Ni3Pd3Si2P in P-62m, #189 | DFT-r2SCAN | theoretical density 8.69 g/cm^3 | crystal binding energy relative to isolated atoms 4.92 eV/atom | total DOS at the Fermi energy 0.204 per eV per atom
BaSbO2Cl in Cmcm, #63 | r²SCAN+rVV10 | theoretical density 5.27 g/cm^3 | energy above the lowest-energy combination of other phases -58 meV atom⁻¹ | crystal binding energy relative to isolated atoms 4.80 eV/atom
CuTe2I in P2_1/c, #14 | r²SCAN+rVV10, averaged at 300 K | average hole effective mass 1.48 m₀
LaCuTeSe in P3m1 | DFT-r2SCAN | static dielectric constant ε_0 15.3
ZrSiSe in P4/nmm, #129 | r²SCAN+rVV10 | V/N 18.6 Å³ per atom; vs measured: volume = 18.30 Å³/atom (diffraction)
half-Heusler LiZnP | DFT-r2SCAN | electron effective mass m* 0.21 m₀
ordered Ba2NBr0.8Cl0.2 in R-3m, #166 | r²SCAN+rVV10 | magnetic moment per atom 0.00 Bohr magnetons per atom
KLaO2 in Fd-3m, #227 | PBEsol, quasi-harmonic to first order | average linear thermal expansion coefficient at room temperature (PBEsol) 13.7 10⁻⁶/K | DFT-PBEsol average linear TEC in the range 300–1000 K 14.5 10⁻⁶/K | average Grüneisen parameter at room temperature (PBEsol) 1.54 | thermal pressure coefficient αK_T at room temperature (PBEsol) 3.17 MPa/K